DFT results

When alpha-Ta₅Si₃ [I4/mcm, no. 140] (-1% equibiaxial strain in (001)) is calculated with SevenNet-l3i5 (machine-learned potential), the V/N is 15.9 A^3/atom. In experiments on unstrained Ta5Si3 (I4/mcm), the volume is 15.76 Å³/atom (diffraction).
We ran DFT (PBEsol) on hcp Al and found that its elastic stiffness constant C13 is 56.02 GPa, its elastic stiffness constant C33 is 123.0 GPa, its elastic stiffness constant C44 is 14.27 GPa, its Voigt-Reuss-Hill Poisson ratio ν_VRH is 0.369, its polycrystalline longitudinal elastic wave velocity vl is 6.329 km/s and its polycrystalline shear wave velocity is 2.883 km/s. Experiment gives Al (Fm-3m) a Poisson's ratio of 0.34 (bulk), a longitudinal speed of sound of 6320 m/s (acoustic wave velocities) and a transverse speed of sound of 3.1 km/s (273 K).
We ran TPSS on Ge1 Ni3 Pt1 Si1 [P3m1, no. 156] and found that its enthalpy of formation is -0.40 eV atom⁻¹.
When Fe1 Mn1 Pt2 [Pmmm, no. 47] is calculated with DFT (PBE) (remark: not the ground state), the theoretical density is 14.37 g/cm³, the average nearest-neighbor distance is 2.701 Å, the cell parameter a is 2.798 Å, the b lattice parameter is 3.683 Å, the cell parameter along the c axis is 5.617 Å and the Pt-site bond length averaged over the 14 nearest neighbours is 2.873 Å.
When Hf1 Nb2 O8 Zr1 [Pmm2, no. 25] (-0.5% equibiaxial strain in (001)) is calculated with DFT (PBEsol) (remark: doubtful: the average over energy may be far from the value at the Fermi level itself, and can even change the other way), the electronic density of states near the Fermi level (within about 0.4 eV) is 0.477 states/eV per atom.
When Ge2SiC [R3m] (at 4 GPa) is calculated with DFT (PBE), the V/N is 15.5 A^3/atom.
We ran DFT (PBEsol) on N4 Si2 Zr1 [Pm, no. 6] and found that its V/N is 12.1 A^3/atom.
When a 2D sheet of Ag1 Bi1 Cl4 (+4% uniaxial strain along the shortest lattice vector, other dimensions fixed) is calculated with HSE06@PBE, the ionization potential (IP) is 7.46 eV.
When Mo1 S1 Se7 W3 [P3m1, no. 156] (+2% equibiaxial strain in (0001)) is calculated with rev-vdW-DF2, the hole effective mass (harmonic mean over directions) is 0.880 mₑ, the energy relative to the unstrained structure is 10.85 meV/atom and the mean in-plane stress (negative in compression) is 4.259 GPa.
We ran PET-MAD-S 1.6 (machine-learned potential) on InGaAlN3 [P3m1] and found that its bulk modulus B0 is 177 GPa.
We ran MACE-MPA-0 (machine-learned potential) on Cu3 La1 S3 [R3̄, no. 148] and found that its V/N is 19.1 A^3/atom.
We ran DFT (PBE) on Pb2HfSnO6 [Pmm2] and found that its calculated band gap is 2.43 eV.
When Ge2 Hf1 O8 Zr1 [Pmmm, no. 47] is calculated with DFT (PBE), the cell parameter a is 3.092 Å, the b lattice parameter is 6.668 Å, the cell parameter along the c axis is 6.716 Å, the theoretical density is 6.512 g/cm³, the average nearest-neighbor distance is 1.989 Å and the minimum first-shell distance around Hf is 2.038 Å.
When Co3 Fe4 Rh1 [P4/mmm, no. 123] is calculated with DFT-LDA, the electronic density of states near the Fermi level (within about 0.2 eV) is 1.001 states/eV per atom, the DOS spin polarization near EF is -62.69 % and the maximum local spin moment is 2.713 μB.
We ran AM05 on Al4Sb3As [P-43m] and found that its CBM effective mass is 0.17 mₑ.
When Sr2ZrSnO6 [Amm2] is calculated with DFT (PBE) (remark: doubtful), the V/N is 14.4 A^3/atom.
When As1 Ti1 [P6₃/mmc, no. 194] (initial symmetry P63/mmc) is calculated with DFT (PBE), the V/N is 17.5 A^3/atom.
We ran r2SCAN+D3(BJ) on Cl2 Cu1 Na1 [P4/mmm, no. 123] and found that its V/N is 18.3 A^3/atom.
When Al1 Lu4 Nb1 O10 [Cc, no. 9] (+3% equibiaxial strain in (001)) is calculated with r2SCAN+D3(BJ), the CBM effective mass is 0.69 mₑ.
We ran DFT (PBE) on fluorite-type LaH₂ (uniaxially strained by +1.5% along [001], zero transverse strain) and found that its softest optical mode frequency at q = 0 (negative if unstable) is 769.3 cm-1.
We ran MACE-MPA-0 (machine-learned potential) on Al1 In2 N3 [P3̄m1, no. 164] (under uniaxial strain of -1.2% in the [112̄0] direction) and found that its energy relative to the unstrained structure is 1.292 meV/atom and its uniaxial tensile stress (negative in compression) is -3.039 GPa.
When Ba1 Ge2 Mg1 O8 Sr2 [P3̄m1, no. 164] (-4.5% biaxial (0001) strain at constant perpendicular cell length) is calculated with r2SCANh, the calculated band gap is 5.61 eV.
We ran PET-OMat-S (machine-learned potential) on Co2 S1 Se1 [P6̄m2, no. 187] and found that its enthalpy of formation is -0.20 eV atom⁻¹.
We ran DFT (PBEsol) on Al6 Ga1 In1 N8 [Pm, no. 6] (under uniaxial strain of +1.2% in the [010] direction) and found that its cell parameter a is 5.477 Å, its b lattice parameter is 3.203 Å, its cell parameter along the c axis is 10.23 Å, its theoretical density is 4.243 g/cm³, its average nearest-neighbor distance is 1.909 Å and its minimum first-shell distance around N is 1.838 Å.